Simulation summary

YAsTe [P4/nmm, no. 129], at 1.5 GPa by DFT (PBEsol) -> frequency of the lowest Γ-point optical mode (negative values denote imaginary frequencies) 46.58 cm^-1
ZrRuS [F-43m, no. 216] by RPA@r2SCAN -> E_f -0.66 eV/atom
ordered MgZn2Sb0.5As1.5 [Cm, no. 8] by DFT-LDA -> DOS within ~0.4 eV of E_F 0.128 states/eV per atom
LiCu2VSe4 [P-42m, no. 111] by PET-OMAD-S (machine-learned potential) (remark: without LO-TO splitting) -> top zone-centre optical mode 410 cm^-1
ZnPbSb2 [I-42d, no. 122] by N12 -> E_f 0.12 eV/atom
CdAl2Se4 [P-42m, no. 111] by DFT (PBEsol) -> calculated band gap E_g 1.67 eV; vs measured: CdAl2Se4 (I-4): band gap = 3.08 eV (13 K, optical energy gap)
NaH3N3C3O3Cl [R3m, no. 160], -2.25% biaxial strain in the (0001) plane, other dimensions held by HLE16 -> ⟨ε_∞⟩ 2.135, long-wavelength index of refraction (isotropic average) 1.461, birefringence (n_e − n_o) -0.246
Mo7Al [Cmmm, no. 65] by DFT (PBEsol) -> incompressibility 254 GPa
Cs5F4Cl [C2/m, no. 12], +3.38% shear strain between [100] and [010] by r2SCAN+D3(BJ)-ATM -> E_strained − E_unstrained 1.668 meV atom⁻¹, shear stress 0.536 GPa
Sc6TaSbO2 [Fm-3m, no. 225] by HSE12s -> V/N 17.5 Å³/atom
IrPt2 [I4/mmm, no. 139] by r2SCAN meta-GGA -> V/N 14.9 Å³/atom
NaBO2 [Cmc21, no. 36] by HSE06 hybrid DFT -> distance from sodium to the furthest atom in its first coordination sphere 2.393 angstrom
Lu3Pd6AgAu2 [C2/m] by HSE06 hybrid DFT -> V/N 17.4 Å³/atom
CuHg2GaSe3S [Cm, no. 8] by DFT (PBEsol) -> G_VRH 20.85 GPa, E_Hill 56.25 GPa, highest Γ-point phonon frequency of the simulation cell 301.3 cm^-1, ν (Hill average) 0.349, aggregate compressional wave velocity V_P 3.601 km s⁻¹, transverse wave speed c_T in a polycrystalline solid 1.734 km s⁻¹
MnIr2Al3 [P4/mmm, no. 123] by DFT (PBEsol) -> E_f -0.70 eV/atom
B2NP [Pmn21, no. 31] by r2SCAN meta-GGA -> V/N 8.7 Å³/atom
ordered Mg0.75Hg0.25Se [P-43m, no. 215] by DFT (PBEsol) -> incompressibility 48 GPa
Pb3MgSnTe5 [R3m, no. 160] by DFT (PBEsol) -> hole effective mass (harmonic mean over directions) 0.110 m₀
Sc3Y2Al2N7 [R-3m] by HSE06 hybrid DFT -> E_f -1.65 eV/atom
Mg2Cd2S3Se [R3m] by DFT (PBEsol) -> E_f -0.99 eV/atom
Ga2S3 [Imm2, no. 44] by DFT (PBEsol) -> calculated band gap E_g 1.41 eV; vs measured: Ga2S3 (Cc): band gap = 3.2 eV
LaAl [Pm-3m, no. 221], on the lattice of YAl by HSE06 hybrid DFT -> calculated band gap E_g 0.00 eV; vs measured: unstrained LaAl (Cmcm): band gap = 0 eV (a metal, no gap)
CaAuSi [P4/nmm, no. 129] by SCAN -> DOS within ~0.2 eV of E_F 0.513 states/eV per atom
CrC4 [P4/mnc, no. 128] by vdW-DF-cx -> net magnetization 0.47 μB/atom
Sr4SbTe2Cl [I4/mmm, no. 139] by DFT (PBEsol) -> incompressibility 32 GPa
MgTaIr2 [P4/mmm, no. 123] by OFR2 -> E_f -0.56 eV/atom
monoclinic ZrO2 [P21/c] by r2SCAN meta-GGA -> average Zr-site bond length (7 nearest neighbors) 2.162 angstrom
ordered Mg0.125Zn0.875S0.75Se0.25 [P3m1, no. 156] by DFT (PBEsol) (remark: doubtful) -> lattice contribution to the c-axis thermal conductivity at room temperature 8.015 W/m-K
Pt7Pd [Fm-3m, no. 225] by GFN1-xTB (tight binding) -> elastic constant C11 193.3 GPa, elastic constant C12 179.9 GPa, elastic constant C44 -8.60 GPa
Rb3RhH6 [Fm-3m, no. 225], -2.4% uniaxial strain along [110] by HSE06 hybrid DFT -> calculated direct band gap 4.610 eV
InGa2P2As [Cm, no. 8] by HISS -> calculated direct band gap 2.103 eV
Mg2CdSe2Te [Cmc21, no. 36], -2% uniaxial strain along [100] by WC -> E_strained − E_unstrained 1.412 meV atom⁻¹, uniaxial normal stress (compression negative) -0.781 GPa